First-principles data

[PET-OMat-S (machine-learned potential)] Mn3SnN (R-3m), +0.5% biaxial strain in the (0001) plane (remark: doubtful): ΔE vs. the undeformed cell = 0.279 meV per atom, average in-plane stress (tensile positive) = 0.558 GPa
[SevenNet-0 (machine-learned potential)] CoPdNi2 (I4/mmm) (remark: without LO-TO splitting): top zone-centre optical mode = 249 cm⁻¹
[PBE+U] CrNbF6 (I4/mmm), +3% biaxial strain in the (001) plane: atomic volume = 19 Å³/atom [measured: unstrained CrNbF6 (I4/mmm): volume 16.22 Å³/atom (293 K, diffraction)]
[PET-OMAD-S (machine-learned potential)] C15 lanthanum dialuminide: VRH shear modulus G = 31.59 GPa, VRH-averaged elastic modulus E = 80.93 GPa, elastic modulus C11 = 122.2 GPa, elastic modulus C12 = 31.24 GPa, elastic modulus C44 = 24.67 GPa, ν (Hill average) = 0.281 [measured: C11 144 GPa]
[DFT-PBEsol] MgZnO2 (Pmn2_1): static dielectric constant κ = 7
[HSE06@PBE] Ge3Si3N8 (P-6), -1% biaxial strain in the (0001) plane: calculated bandgap energy = 4.6 eV
[HSE06@PBE] LiC (I4_1/acd): calculated bandgap energy = 4.5 eV
[DFT-PBEsol] calcite-type manganous carbonate (remark: not the ground state): maximum spin magnetic moment on a single atom = 4.172 Bohr magnetons [measured: ordered moment 5 μB (calcite, for Mn)]
[LAK] iron monoselenide (Cmme), +1.2% biaxial strain in the (001) plane: net magnetic moment μ = 0.0 μ_B/atom
[PW91] wurtzite SiGe (P6_3mc), -2% uniaxial strain along [1-100]: frequency of the lowest Γ-point optical mode (negative values denote imaginary frequencies) = 68.85 cm⁻¹
[DFT-PBE] LaTaO4 (Cmc21), +3% biaxial strain in the (001) plane, other dimensions held (remark: doubtful): hole conductivity effective mass (directional harmonic mean) = 3.528 mₑ
[DFT-PBE] HfWO5 (I4mm), at 6 GPa: relative volume change = -4.627 %
[DFT-PBE] La2RuCuSb4 (P-4m2), -1% biaxial strain in the (100) plane: net magnetic moment μ = 0.0 μ_B/atom
[DFT (r2SCAN)] InGa3Sb4 (Pm) (remark: doubtful: it includes the strain energy of another functional's geometry): enthalpy of formation = -0.2 eV per atom
[DFT (r2SCAN)] Na6Cl5Br (Cmmm), -1.5% biaxial strain in the (010) plane, other dimensions held: hole conductivity effective mass (directional harmonic mean) = 1.376 mₑ
[DFT-PBE] Si2HfMo2N5 (R3m), on the lattice of Si2VMo2N5: density of states within about 0.2 eV of the Fermi energy = 0.307 states/eV per atom